Calculations on strontium copper ruthenium oxide (SrCu₃Ru₄O₁₂) (space group Im3̄) with DFT-r2SCAN yield a pressure shift rate of the highest-frequency vibrational mode of 4.7 cm-1/GPa, a Gruneisen parameter of the highest phonon mode of 1.87, a smallest Gruneisen parameter of phonon modes at 50 cm-1 and above of -0.05 and a bulk modulus of 234 GPa.
With DFT-r2SCAN, we obtain for Al₄CO₄ (space group Cmc2₁) a pressure shift rate of the highest-frequency vibrational mode of 6.8 cm-1/GPa, a Gruneisen parameter of the highest phonon mode of 0.99, a smallest Gruneisen parameter of phonon modes at 50 cm-1 and above of -1.4 and a bulk modulus of 134 GPa.
Calculations on cobalt nickel silicide (CoNiSi₄) (space group R3̄m) with DFT-r2SCAN yield a pressure shift rate of the highest-frequency vibrational mode of 3.1 cm-1/GPa, a Gruneisen parameter of the highest phonon mode of 1.47, a smallest Gruneisen parameter of phonon modes at 50 cm-1 and above of 1.47 and a bulk modulus of 189 GPa.
With DFT-r2SCAN, we obtain for monoclinic wolframite-type CuWO4 (space group P2/c) a pressure shift rate of the highest-frequency vibrational mode of 1.1 cm-1/GPa, a Gruneisen parameter of the highest phonon mode of 0.17, a smallest Gruneisen parameter of phonon modes at 50 cm-1 and above of -0.76 and a bulk modulus of 131 GPa. Experiment gives CuWO4 (P-1) a bulk modulus of 139 GPa.
Calculations on hexagonal ZrO with DFT-r2SCAN yield a pressure shift rate of the highest-frequency vibrational mode of 4.8 cm-1/GPa, a Gruneisen parameter of the highest phonon mode of 1.92, a smallest Gruneisen parameter of phonon modes at 50 cm-1 and above of 1.0 and a bulk modulus of 210 GPa.
Calculations on L10 MgIn with DFT-r2SCAN yield a pressure shift rate of the highest-frequency vibrational mode of 8.2 cm-1/GPa, a Gruneisen parameter of the highest phonon mode of 1.93, a smallest Gruneisen parameter of phonon modes at 50 cm-1 and above of 1.9 and a bulk modulus of 47 GPa.
Calculations on Sr₂NI (space group R3̄m) with r2SCAN+rVV10 yield a pressure shift rate of the highest-frequency vibrational mode of 7.2 cm-1/GPa, a Gruneisen parameter of the highest phonon mode of 0.96, a smallest Gruneisen parameter of phonon modes at 50 cm-1 and above of 0.9 and a bulk modulus of 48 GPa.
With r2SCAN+rVV10, we obtain for rubidium palladium iodide (Rb₂PdI₆) (space group Fm3̄m) a pressure shift rate of the highest-frequency vibrational mode of 4.8 cm-1/GPa, a Gruneisen parameter of the highest phonon mode of 0.39, a smallest Gruneisen parameter of phonon modes at 50 cm-1 and above of 0.3 and a bulk modulus of 16 GPa.
Calculations on full-Heusler ScAu₂Al with DFT-r2SCAN yield a pressure shift rate of the highest-frequency vibrational mode of 4.1 cm-1/GPa, a Gruneisen parameter of the highest phonon mode of 2.22, a smallest Gruneisen parameter of phonon modes at 50 cm-1 and above of 2.22 and a bulk modulus of 129 GPa.
With DFT-r2SCAN, we obtain for HoScO3 (space group Pnma) a pressure shift rate of the highest-frequency vibrational mode of 4.8 cm-1/GPa, a Gruneisen parameter of the highest phonon mode of 1.27, a smallest Gruneisen parameter of phonon modes at 50 cm-1 and above of -0.6 and a bulk modulus of 179 GPa.
With DFT-r2SCAN, we obtain for Sr3Cu2Fe2O5Se2 (space group I4/mmm) a pressure shift rate of the highest-frequency vibrational mode of 6.1 cm-1/GPa, a Gruneisen parameter of the highest phonon mode of 0.78, a smallest Gruneisen parameter of phonon modes at 50 cm-1 and above of 0.48 and a bulk modulus of 95 GPa.
Calculations on titanium cobalt germanide (TiCoGe) (space group P6̄2m) with DFT-r2SCAN yield a pressure shift rate of the highest-frequency vibrational mode of 3.4 cm-1/GPa, a Gruneisen parameter of the highest phonon mode of 1.82, a smallest Gruneisen parameter of phonon modes at 50 cm-1 and above of 1.0 and a bulk modulus of 166 GPa.
With DFT-r2SCAN, we obtain for Ba₂Ca₂Cu₃HgO₈ (space group P4/mmm) a pressure shift rate of the highest-frequency vibrational mode of 5.0 cm-1/GPa, a Gruneisen parameter of the highest phonon mode of 0.71, a smallest Gruneisen parameter of phonon modes at 50 cm-1 and above of 0.4 and a bulk modulus of 92 GPa. Measurements on Ba2Ca2Cu3HgO8 (Hg-1223, P4/mmm) find a bulk modulus of 92.6 GPa (optimally doped).
Calculations on Heusler Ru2HfSn (space group Fm-3m) with DFT-r2SCAN yield a pressure shift rate of the highest-frequency vibrational mode of 2.0 cm-1/GPa, a Gruneisen parameter of the highest phonon mode of 1.91, a smallest Gruneisen parameter of phonon modes at 50 cm-1 and above of 1.9 and a bulk modulus of 217 GPa.
With DFT-r2SCAN, we obtain for strontium gold germanide (SrAu₂Ge₂) (space group I4/mmm) a pressure shift rate of the highest-frequency vibrational mode of 6.9 cm-1/GPa, a Gruneisen parameter of the highest phonon mode of 2.49, a smallest Gruneisen parameter of phonon modes at 50 cm-1 and above of 1.7 and a bulk modulus of 78 GPa.
With r2SCAN+rVV10, we obtain for AsO₂ (space group Pnma) a pressure shift rate of the highest-frequency vibrational mode of -0.1 cm-1/GPa, a Gruneisen parameter of the highest phonon mode of 0.00, a smallest Gruneisen parameter of phonon modes at 50 cm-1 and above of -0.04 and a bulk modulus of 36 GPa.
With DFT-r2SCAN, we obtain for orthorhombic CoTe₂ (space group Pnnm) a pressure shift rate of the highest-frequency vibrational mode of 5.2 cm-1/GPa, a Gruneisen parameter of the highest phonon mode of 1.78, a smallest Gruneisen parameter of phonon modes at 50 cm-1 and above of 0.7 and a bulk modulus of 74 GPa.
With DFT-r2SCAN, we obtain for strontium gallium oxide (SrGa₄O₇) (space group C2/c) a pressure shift rate of the highest-frequency vibrational mode of 6.2 cm-1/GPa, a Gruneisen parameter of the highest phonon mode of 0.76, a smallest Gruneisen parameter of phonon modes at 50 cm-1 and above of -3.6 and a bulk modulus of 101 GPa.
Calculations on ε-GaSe with r2SCAN+rVV10 yield a pressure shift rate of the highest-frequency vibrational mode of 4.6 cm-1/GPa, a Gruneisen parameter of the highest phonon mode of 0.39, a smallest Gruneisen parameter of phonon modes at 50 cm-1 and above of -0.2 and a bulk modulus of 26 GPa. Measurements on GaSe (P-6m2) find a bulk modulus of 34 GPa (give or take 2, by compression).
Calculations on α-Mg₃Bi₂ (space group P3̄m1) with r2SCAN+rVV10 yield a pressure shift rate of the highest-frequency vibrational mode of 5.7 cm-1/GPa, a Gruneisen parameter of the highest phonon mode of 1.00, a smallest Gruneisen parameter of phonon modes at 50 cm-1 and above of 1.0 and a bulk modulus of 42 GPa. Experimentally, Mg3Bi2 (P-3m1) has a bulk modulus of 37 GPa (trigonal CaAl2Si2-type, 300 K, equation of state fit to powder XRD).
With DFT-r2SCAN, we obtain for calcium hafnium vanadium oxide (CaHfV₂O₈) (space group I4̄m2) a pressure shift rate of the highest-frequency vibrational mode of 5.6 cm-1/GPa, a Gruneisen parameter of the highest phonon mode of 0.90, a smallest Gruneisen parameter of phonon modes at 50 cm-1 and above of -9.7 and a bulk modulus of 150 GPa.
With DFT-r2SCAN, we obtain for calcium cobalt arsenide (CaCo₂As₂) (space group I4/mmm) a pressure shift rate of the highest-frequency vibrational mode of 4.0 cm-1/GPa, a Gruneisen parameter of the highest phonon mode of 1.29, a smallest Gruneisen parameter of phonon modes at 50 cm-1 and above of 1.2 and a bulk modulus of 90 GPa.
Calculations on Ba3Ge2N2 (space group P21/m) with r2SCAN+rVV10 yield a pressure shift rate of the highest-frequency vibrational mode of 6.1 cm-1/GPa, a Gruneisen parameter of the highest phonon mode of 0.45, a smallest Gruneisen parameter of phonon modes at 50 cm-1 and above of 0.43 and a bulk modulus of 46 GPa.
With DFT-r2SCAN, we obtain for the Pd-In compound Pd₂In₃ (space group P3̄m1) a pressure shift rate of the highest-frequency vibrational mode of 3.8 cm-1/GPa, a Gruneisen parameter of the highest phonon mode of 2.23, a smallest Gruneisen parameter of phonon modes at 50 cm-1 and above of 1.6 and a bulk modulus of 106 GPa.
With DFT-r2SCAN, we obtain for TiAl3-type Pd₃In a pressure shift rate of the highest-frequency vibrational mode of 3.2 cm-1/GPa, a Gruneisen parameter of the highest phonon mode of 2.59, a smallest Gruneisen parameter of phonon modes at 50 cm-1 and above of 2.4 and a bulk modulus of 160 GPa.
With r2SCAN+rVV10, we obtain for stannite Cu₂ZnSiTe₄ (space group I4̄2m) a pressure shift rate of the highest-frequency vibrational mode of 6.7 cm-1/GPa, a Gruneisen parameter of the highest phonon mode of 1.15, a smallest Gruneisen parameter of phonon modes at 50 cm-1 and above of -1.5 and a bulk modulus of 60 GPa.
Calculations on GeSiSe3 (space group C2/m) with r2SCAN+rVV10 yield a pressure shift rate of the highest-frequency vibrational mode of 1.8 cm-1/GPa, a Gruneisen parameter of the highest phonon mode of 0.08, a smallest Gruneisen parameter of phonon modes at 50 cm-1 and above of -0.2 and a bulk modulus of 21 GPa.
Calculations on In₇GeIrO₈ (space group F4̄3m) with DFT-r2SCAN yield a pressure shift rate of the highest-frequency vibrational mode of 4.9 cm-1/GPa, a Gruneisen parameter of the highest phonon mode of 0.93, a smallest Gruneisen parameter of phonon modes at 50 cm-1 and above of -0.5 and a bulk modulus of 134 GPa.
Calculations on Be₂(BO₃)(OH)·H₂O (space group P1) with r2SCAN+rVV10 yield a pressure shift rate of the highest-frequency vibrational mode of -13.8 cm-1/GPa, a Gruneisen parameter of the highest phonon mode of -0.23, a smallest Gruneisen parameter of phonon modes at 50 cm-1 and above of -1.01 and a bulk modulus of 61 GPa.
With DFT-r2SCAN, we obtain for zinc indium gallium sulfide (ZnInGaS₄) (space group I4̄) a pressure shift rate of the highest-frequency vibrational mode of 5.1 cm-1/GPa, a Gruneisen parameter of the highest phonon mode of 0.64, a smallest Gruneisen parameter of phonon modes at 50 cm-1 and above of 0.0 and a bulk modulus of 44 GPa.
With DFT-r2SCAN, we obtain for Nb₂CS MAX phase a pressure shift rate of the highest-frequency vibrational mode of 3.6 cm-1/GPa, a Gruneisen parameter of the highest phonon mode of 1.10, a smallest Gruneisen parameter of phonon modes at 50 cm-1 and above of 0.78 and a bulk modulus of 195 GPa.
With DFT-r2SCAN, we obtain for europium ruthenium silicide (EuRu₂Si₂) (space group I4/mmm) a pressure shift rate of the highest-frequency vibrational mode of 2.7 cm-1/GPa, a Gruneisen parameter of the highest phonon mode of 0.72, a smallest Gruneisen parameter of phonon modes at 50 cm-1 and above of 0.63 and a bulk modulus of 107 GPa.